PBEsol predicts that the (10-11) face of rhombohedral Al6 Au1 Dy2 Si4 (space group R-3m, rhombohedral) (film 3.6 angstroms in thickness) (remark: not the ground state) has a D(E) averaged from about 0.2 eV below to about 0.2 eV above EF of 1.522 states/eV per atom, a spin polarisation near the Fermi level of -65.90 % and a largest local spin magnetic moment μ_spin of 4.564 μ_B.

r2SCAN predicts that a neutral O vacancy defect (v(O)) (site 3 of 3) in monoclinic O5 Sc6 (space group C2/m, monoclinic) (cell size N_atoms = 33) has a D(E) averaged from about 0.4 eV below to about 0.4 eV above EF of 0.484 states/eV per atom.

r²SCAN+rVV10 gives La5Ir2O12 (space group C2/m) (remark: doubtful: a missing or small moment may come from starting with too little spin, or none) a D(E) averaged from about 0.4 eV below to about 0.4 eV above EF of 0.321 states/eV per atom.

r2SCAN gives a substitutional Sn impurity at the Ti site (Sn(Ti)) in orthorhombic Mg1 S4 Sc1 Ti1 (space group Imma, orthorhombic) (substitution level 1/4) a D(E) averaged from about 0.4 eV below to about 0.4 eV above EF of 0.236 states/eV per atom, a spin polarisation near the Fermi level of 64.13 %, a total spin moment per cell of 2.403 μ_B and a largest local spin magnetic moment μ_spin of 0.913 μ_B.

r²SCAN+rVV10 gives a sheet of HfTaS2TeSe a D(E) averaged from about 0.4 eV below to about 0.4 eV above EF of 0.370 states/eV per atom.

HISS gives neutral O at an interstitial site (O(i)) in orthorhombic La3 Sb4 Y1 (space group Cmmm, orthorhombic) (cell size N_atoms = 32) a D(E) averaged from about 0.4 eV below to about 0.4 eV above EF of 0.065 states/eV per atom.

r2SCAN predicts that a substitutional Ge impurity at the Al site (Ge(Al)) in cubic Al1 Cr1 Fe1 W1 (space group F-43m, cubic) (substitution level 1/8) (remark: doubtful: the cells may be in different spin or electronic states, so their differences needn't come from the stated change) has a D(E) averaged from about 0.4 eV below to about 0.4 eV above EF of 0.817 states/eV per atom, a spin polarisation near the Fermi level of -9.14 % and a largest local spin magnetic moment μ_spin of 2.539 μ_B.

r²SCAN+SOC predicts that SrAg3Ga2 (space group P6/mmm) has a D(E) averaged from about 0.4 eV below to about 0.4 eV above EF of 0.433 states/eV per atom.

optB88-vdW predicts that Al substituting for Si (next to 1 C) in Si6CGe5 (space group C222) (1 in 12) (remark: doubtful: it includes the strain energy of another functional's geometry) has a ΔE_sub of -0.31 eV.

r2SCAN gives Ba4ZrTaRu2O12 (space group R-3m) a net magnetization of 0.15 μB per atom.

r2SCAN gives a substitutional Cr impurity at the Cu site (Cr(Cu)) in stannite Cu2ZnGeS4 (substitution level 1/10) a lattice parameter a of 5.288 Å, a cell length c of 10.71 Å, an average nearest-neighbor distance at the 4-coordinate dopant site of 2.392 Å and a change in cell volume per atom of 1.116 %.

r²SCAN+SOC predicts that a neutral Sn vacancy in Zr5AgSn3 (space group P63/mcm) (36-atom cell, from the pure elements) (remark: doubtful: it includes the strain energy of another functional's geometry) has an E_f of 3.20 eV.

r2SCAN predicts that orthorhombic Al7 B1 Sb8 (space group Imm2, orthorhombic) has a formation energy per atom of -0.04 eV per atom.

r²SCAN+D3(BJ)-ATM predicts that a sheet of monoclinic Pt4 S5 Se5 Zr1 (space group Cm, monoclinic) (2L) (remark: doubtful) has an EA of 5.00 eV.

HISS predicts that a (10-10) film of Al1 C1 Cr1 Ta1 (ca. 8 Å thick, in the ordered crystal's own setting) has a net magnetization of 0.60 μB per atom.

EV93 gives orthorhombic Ga1 O4 Ta1 (space group Pna21, orthorhombic) a computed minimum direct band gap of 3.597 eV.

PBEsol predicts that tetragonal As2 Pd1 Y1 (space group P4/nmm, tetragonal) (remark: without LO-TO splitting) has a highest Γ-point phonon frequency of 200 cm^-1.

PBEsol predicts that the (110) face of Heusler CeCu2In (film 9.4 angstroms in thickness) has an average nearest-neighbor distance of 2.781 Å, an extent of the slab's atomic coordinates along the surface normal of 7.362 Å and a minimum atomic pair distance r_min of 2.759 Å.

HSE06 gives a substitutional Pt impurity at the Ir site (Pt(Ir)) in rhombohedral Ga4 Ir1 Ru2 Sr1 (space group R-3m, rhombohedral) (substitution level 1/4) a D(E) averaged from about 0.4 eV below to about 0.4 eV above EF of 0.386 states/eV per atom.

HSE03 gives the (11-20) face of 4H hexagonal Ag (film 4.3 angstroms in thickness) (remark: doubtful: it includes the strain energy of another functional's geometry) a surface energy per unit area of 0.91 J m-2. Experiment gives Ag (Fm-3m) a mean surface energy of 1.14 J/m² (crystal-vapor).

PBEsol predicts that orthorhombic O2 Pb1 (space group Pnnm, orthorhombic) has a mean atomic volume of 14.2 A^3/atom. When O2 Pb1 (P42/mnm) is measured, the volume is 13.88 Å³/atom (diffraction).

r2SCAN predicts that the (100) face of monoclinic Al2 Pd8 Sb1 (space group C2/m, monoclinic) (film 19.8 angstroms in thickness) has an average nearest-neighbor distance of 2.528 Å, an extent of the slab's atomic coordinates along the surface normal of 18.39 Å and a minimum atomic pair distance r_min of 2.470 Å.

MS-PBEl gives a (001) film of Ca4 N1 Sn2 (around 7 Å in thickness, indices relative to the ordered structure's axes, outermost Ca exchanged for Sr) a vacuum work function of 2.61 eV.

LDA gives orthorhombic Ga3 Ge1 Pb2 Sr3 Zn6 (space group Fmm2, orthorhombic) (remark: doubtful: it includes the strain energy of another functional's geometry) a formation energy per atom of -0.31 eV per atom.

r2SCAN gives neutral Hg on the Ba site (Hg(Ba)) (7-fold site) in orthorhombic Ba2 Hg1 Sb2 (space group Cmc21, orthorhombic) (30-atom cell, chemical potentials of the pure elements) an E_f of 3.20 eV.

PBEsol predicts that orthorhombic La2 Li1 Mg1 Rh2 Si4 (space group C222, orthorhombic) (remark: doubtful: it relaxed to a cell whose proportions differ from the given one's by over 8%) has a computed electronic band gap of 0.00 eV.

LDA gives rhombohedral As2 P6 Sc3 Y5 (space group R-3m, rhombohedral) (remark: doubtful: it includes the strain energy of another functional's geometry) a formation energy per atom of -1.62 eV per atom.

PBEsol gives a neutral Gd vacancy defect (v(Gd)) in hexagonal Cs1 Gd1 S2 (space group P63/mmc, hexagonal) (32-atom cell, chemical potentials of the pure elements) an E_f of 9.91 eV.

PBEsol predicts that tetragonal Al2 Ge1 S1 (space group I-42d, tetragonal) has a computed electronic band gap of 1.06 eV.

PBEsol predicts that tetragonal Al1 In8 (space group I4/mmm, tetragonal) has a mean atomic volume of 24.7 A^3/atom.

r2SCAN gives monoclinic Al4 N6 Sc1 Y1 (space group Pm, monoclinic) (remark: doubtful: it includes the strain energy of another functional's geometry) a formation energy per atom of -1.44 eV per atom.

r2SCAN gives the (010) face of monoclinic Al2 Ga1 In1 P2 Sb2 (space group Cm, monoclinic) (film 4.1 angstroms in thickness) a surface energy per unit area of 0.42 J m-2.